First-principles data

Crystal & Space group & Case & Functional & Volume [Å³/atom] & lab value \\
\hline
Ba3ZrSb2As3 & No. 193 & - & DFT (r2SCAN) & 32.4 & - \\
Ag9Te & No. 143 & NSP calculation & r2SCAN+rVV10 & 19.2 & - \\
BaSn(SO4)2 & No. 1 & NSP calculation & DFT (PBE) & 15.8 & - \\
iron gallium telluride (Fe3GaTe2) & No. 194 & - & r2SCAN+rVV10 & 19.8 & - \\
Li2CaSc2O5 & Cm & - & hybrid DFT (HSE06) & 11.4 & - \\
MnRhP & No. 129 & - & r2SCAN+rVV10 & 12.5 & - \\
Ba2SbI & No. 225 & - & r2SCAN+rVV10 & 38.2 & - \\
UNiGe & Pnma & - & DFT (PBEsol) & 15.8 & - \\
Ba2AgBSe4 & Fddd & - & r2SCAN+rVV10 & 27.0 & - \\
K2LiVO4 & C2/m & - & DFT (PBE) & 15.9 & volume = 15.24 Å³/atom (diffraction) \\
Na4Ca4Al7F33 & No. 139 & - & DFT (r2SCAN) & 13.3 & - \\
GdMg6 & No. 166 & - & DFT (PBE) & 24.5 & - \\
(PSCl3)(SCl3)(PCl6) & P3m1 & - & r2SCAN+D4 & 31.7 & - \\
TlLuSe2 & R-3m & - & rev-vdW-DF2 & 27.7 & - \\
barium metatantalate (BaTa2O6) & No. 162 & - & DFT (PBE) & 16.0 & - \\
Cs4AuSbCl10 & P4/mmm & - & r2SCAN+rVV10 & 33.2 & - \\